Simulation summary

tetragonal Mg2SnGeP4 (I-4, #82)
functional: DFT-HSE06
CBM effective mass: 0.40 mₑ

PbGe3Se2Te2 (Cm)
functional: PET-OMat-S (machine-learned potential)
volume per atom: 28.1 Å^3/atom

RbC2N2I3 (Pmmn)
functional: DFT-HSE06
theoretical minimum direct band gap: 4.388 eV

hexagonal CaPdO3 (P6322, #182)
functional: DFT-HSE06
theoretical minimum direct band gap: 3.560 eV

rhombohedral ZnCN2 (R-3m, #166), -0.8% biaxial strain in the (11-20) plane
functional: DFT-HSE06
theoretical minimum direct band gap: 4.760 eV

V4TiC4 (I4/m)
functional: DFT-r2SCAN
volume per atom: 10.1 Å^3/atom

monoclinic Cd3Al3Sb2AsSe3 (Cm, #8)
functional: PET-MAD-S 1.6 (machine-learned potential)
volume per atom: 27.8 Å^3/atom

Be3ZnS3Te (R3m)
functional: DFT-HSE06
volume per atom: 17.6 Å^3/atom

orthorhombic AlS (Pnnm, #58)
functional: DFT-r2SCAN
volume per atom: 23.2 Å^3/atom

orthorhombic Al4HfTiO10 (Amm2, #38)
functional: MACE-MPA-0 (machine-learned potential)
formation energy from the elements: -3.25 eV atom⁻¹

rhombohedral Pt3Sn2S2 (R-3m, #166)
functional: PET-OMat-S (machine-learned potential)
volume per atom: 20.8 Å^3/atom

Hf2TiTe3H6 (Cm)
functional: PET-OMAD-S (machine-learned potential)
remark: without LO-TO splitting
highest Γ-point phonon frequency: 1383 1/cm

orthorhombic RbTlInNbTe4 (I222, #23)
functional: DFT-r2SCAN
lowest zone-center optical phonon frequency (negative if imaginary): 20.10 1/cm
one-third of the trace of the high-frequency dielectric tensor: 8.435
polarization-averaged long-wavelength refractive index: 2.904

tetragonal Pd2Ni (I4/mmm, #139), +2% uniaxial strain along [001]
functional: DFT-r2SCAN
cell parameter a: 2.722 angstrom
lattice parameter c: 11.08 angstrom
ρ: 10.99 g/cm³
mean distance to the closest neighbouring atom: 2.590 angstrom
shortest bond length from Pd to its first coordination sphere: 2.590 angstrom
longest Pd bond length in the first coordination shell: 2.829 angstrom

V2Ag2C (R-3m)
functional: optB86b-vdW
theoretical VBM–CBM gap: 0.00 eV

orthorhombic ScZnGaAl (Pmmm, #47)
functional: DFT-PBEsol
lowest zone-center optical phonon frequency (negative if imaginary): 127.3 1/cm
λe-ph: 0.221
electron mean free path (EMFP) at 300 K: 16.72 nm

orthorhombic CdZn2Te3 (Cmc21, #36)
functional: PET-MAD-S 1.6 (machine-learned potential)
remark: without LO-TO splitting
highest Γ-point phonon frequency: 189 1/cm

trigonal LaHfNbO6 (P-31c, #163), -0.5% biaxial strain in the (0001) plane
functional: DFT-PBEsol
static relative permittivity: 29.3

rhombohedral Ba2ScBiO6 (R-3, #148), -2% biaxial strain in the (0001) plane
functional: DFT-HSE06
remark: doubtful
E_strain: 10.86 meV atom⁻¹
mean in-plane stress σ∥ (positive = tensile): -6.119 GPa

cubic Laves phase TaCr2, +1.5% biaxial strain in the (111) plane
functional: DFT-PBEsol
lowest zone-center optical phonon frequency (negative if imaginary): 147.8 1/cm

L12 Pd3Sn (Pm-3m, #221)
functional: HISS
volume per atom: 15.9 Å^3/atom
lab value: volume 15.71 Å³/atom (diffraction)

SrCaS2 (R-3m)
functional: DFT-HSE06
theoretical minimum direct band gap: 4.126 eV

trigonal Fe7Al2 (P-3m1, #164), +2.4% biaxial strain in the (0001) plane
functional: DFT-PBEsol
magnetization M: 1.64 μB/atom

Zn2GeO4 (I-42m), on the lattice of Zn2SiO4
functional: DFT-HSE06
theoretical VBM–CBM gap: 4.11 eV
lab value: unstrained Zn2GeO4 (R-3): band gap 4.4 eV (powder, diffuse reflectance)

monoclinic Ag2HgSiS2Se2 (C2, #5)
functional: B3LYP+SOC
lowest zone-center optical phonon frequency (negative if imaginary): 30.11 1/cm

Rb2NiO2 (I4/mmm)
functional: r2SCAN50
maximum spin magnetic moment on a single atom: 1.686 μB

gamma-SeO2
functional: PET-MAD-S 1.6+D3(BJ) (machine-learned potential)
lowest zone-center optical phonon frequency (negative if imaginary): 30.92 1/cm

PdNiIn2 (P4/mmm)
functional: DFT-PBEsol
C13: 127.6 GPa
C33: 163.2 GPa
C44: 64.51 GPa
Drude ħω_p (rms average over x, y and z): 7.046 eV
intraband plasma energy for polarisation parallel to the basal plane: 7.147 eV
unscreened plasma frequency along c: 6.840 eV

tetragonal Sc2TiRuAl2 (I4mm, #107)
functional: SevenNet-0 (machine-learned potential)
remark: doubtful: it relaxed to a cell whose proportions differ from the given one's by over 8%
G_Hill: 24.47 GPa
E_Hill: 67.67 GPa
highest Gamma-point phonon wavenumber of the calculated cell: 262.5 1/cm
mixing enthalpy with respect to P4/mmm Sc3RuAl2 and P4/mmm Ti3RuAl2: 2.862 meV atom⁻¹
Poisson's ratio from the Hill-averaged bulk and shear moduli: 0.383
polycrystalline longitudinal sound velocity: 5.302 km s⁻¹

orthorhombic Ga3SbNAs3 (Amm2, #38)
functional: BEEF-vdW
formation energy from the elements: 0.07 eV atom⁻¹

rhombohedral YAl3O6 (R3, #146), +2.25% uniaxial strain along [0001], other dimensions held
functional: DFT-PBEsol
remark: without LO-TO splitting
highest Γ-point phonon frequency: 721 1/cm

ScGe2 (Cmcm)
functional: HISS
N(E) within ~0.2 eV of EF: 0.317 states/eV per atom